Computed values

Within rev-vdW-DF2, IrSeI (F-43m, #216) is found to have a mean atomic volume of 27 Å3/atom.
Na5NiO2S (P4/mmm, #123) was studied in r2SCAN, where its E_f equals -1.2 eV per atom.
Within PBE0, La6MgZr6F44 (F-43m, #216) is found to have a calculated Eg^dir of 9.29 eV, a density ρ of 3.29 g/cc and a ΔE vs. competing phases of 45 meV per atom.
LuOI (Amm2, #38) was studied in r2SCAN+rVV10, where its magnetic moment equals 0.0 μB/atom.
As measured, ZrTiO4 (alloy, Pbcn) has a band gap of 3.65 eV (diffuse reflectance at room temperature). ZrTiO4 (I4_1/amd, #141) was studied in HSE06, where its calculated bandgap equals 5.2 eV.
IrSn2 (Fm-3m, #225) was studied in PBE, where its density ρ equals 10.71 g/cc, its ΔE vs. competing phases equals -28 meV per atom, its E_coh per atom equals 4.83 eV per atom and its total DOS at the Fermi energy equals 0.48 per eV per atom.
CaBi2XeO4 (P4/mmm, #123) was studied in r2SCAN+rVV10, where its density ρ equals 6.48 g/cc and its E_coh per atom equals 3.98 eV per atom.
Within r2SCAN+U, NaMnCl3 (I-4) is found to have a calculated Eg^dir of 3.27 eV.
As measured, Li2Si2O5 (phase not stated) has a density of 2.45 g/cm³ (single crystal). Within r2SCAN, Li2Si2O5 (Aem2, #39) is found to have a density ρ of 2.40 g/cc, a ΔE vs. competing phases of -2 meV per atom and an E_coh per atom of 5.80 eV per atom.
Within r2SCAN, Fe2Co3IrSi2 (P-4m2, #115) is found to have a mean atomic volume of 12 Å3/atom.
Within r2SCAN+rVV10, NaCaBiO3 (P3_1, #144) is found to have an E_f of -2.1 eV per atom.
Lu3ZnN (Pm-3m, #221) was studied in r2SCAN, where its density ρ equals 10.25 g/cc, its E_coh per atom equals 4.80 eV per atom and its total DOS at the Fermi energy equals 0.29 per eV per atom.